Cd2HfTiO6 (space group R3) by PBE -> volume 12.9 Å³ per atom
MnSnN2 (space group Pna21) by r2SCAN -> magnetic moment 0.00 μB per atom
BiSI (space group C2/m) by r2SCAN+D4 -> density 6.37 g/cm³; vs observed: BiSI (paraelectric phase I, Pnma): density 6.75 g/cm³ (X-ray density)
AuCu$_4$Tb (space group F-43m) by PBE -> density 11.09 g/cm³, energy above competing phases -30 meV/atom, states at Fermi level 0.54 per eV per atom
GaPtSe$_3$ (space group P3m1) by r2SCAN+rVV10 -> density 7.27 g/cm³, energy above competing phases 31 meV/atom, cohesive energy 3.96 eV/atom
NaO2 (space group Pnnm) by PBE -> density 2.18 g/cm³, energy above competing phases -38 meV/atom, cohesive energy 3.23 eV/atom, states at Fermi level 0.87 per eV per atom; vs observed: density 2.25 g/cm³ (marcasite type (III), below -77 C)
strontium iodate (Sr(IO$_3$)$_2$) (space group R-3) by HSE06+D3 -> volume 16.4 Å³ per atom; vs observed: Sr(IO3)2 (P-1): volume 16.06 Å³/atom (296 K, diffraction)
RhNaRb$_2$F$_6$ (space group Fm-3m) by PBE -> volume 16.2 Å³ per atom; vs observed: volume 15.31 Å³/atom (diffraction)